r²SCAN+rVV10 predicts that InGa₄P₅ (I-4, #82) has a calculated smallest direct gap of 2.077 eV. LDA gives BiGaO₃ (Pcca, #54) (+2.4% [001] uniaxial strain) a calculated smallest direct gap of 1.915 eV. evGW@r²SCAN gives AlP (P42/mnm) (+3% uniaxial strain along [001], other dimensions held) a calculated smallest direct gap of 2.519 eV. In experiments on unstrained AlP (zincblende, F-43m), the smallest direct gap is 3.62 eV (300 K, excitonic gap, photoluminescence). PBEsol predicts that Pb₂CdSnTe₄ (R3m, #160) (+1% [0001] uniaxial strain) (remark: doubtful: the gap is so narrow that the bands may be crossed or inverted) has a calculated smallest direct gap of 0.495 eV. LDA gives TiPt₂S₂Se₄ (C2/m, #12) a calculated smallest direct gap of 0.314 eV. GW (G0W0 from PBEsol) gives Cd₃HgTe₄ (Pm, #6) a calculated smallest direct gap of 0.739 eV. In the lab, Cd0.75Hg0.25Te (alloy, F-43m) shows an optical gap of 1.03 eV (film, electrodeposited, annealed at 300 C, optical absorption). HSE06 predicts that HgZnSTe (I2₁2₁2₁, #24) (+1.5% [001] uniaxial strain) has a calculated smallest direct gap of 1.147 eV. HSE06 gives YScInN₃ (I4mm, #107) ((001) in-plane biaxial strain of +1.6%) a calculated smallest direct gap of 1.798 eV. HSE12s predicts that InSbSeTe₂ (C2/m, #12) (lattice fixed to that of BiSbSeTe₂) has a calculated smallest direct gap of 0.399 eV. DD-r²SCANH predicts that MgGa₂SnO₆ (R3, #146) has a calculated smallest direct gap of 5.761 eV. HISS predicts that Ba2BiTaO6 (R-3) (+2% biaxial strain in the (10-10) plane, other dimensions held) (remark: doubtful: the cells may differ in a second way, such as a distortion that only some of them made, so their differences needn't come from the stated change) has a calculated smallest direct gap of 4.187 eV. As measured, Ba2BiTaO6 (R-3) has a band gap of 3.2 eV (film, 40 nm, optical absorption). HSE06 predicts that pyrochlore Lu2Hf2O7 (Fd-3m) has a calculated smallest direct gap of 4.242 eV. MN12-SX gives CO2 (I-4m2) a calculated smallest direct gap of 11.05 eV. optB88-vdW predicts that NaSrInF6 (P312) (at 10 GPa) has a calculated smallest direct gap of 5.475 eV. r²SCAN0 predicts that MgPbSn₂Te₄ (P2/m, #10) has a calculated smallest direct gap of 1.328 eV. B3LYP+SOC predicts that stannite Cu₂CdSiTe₄ has a calculated smallest direct gap of 1.139 eV.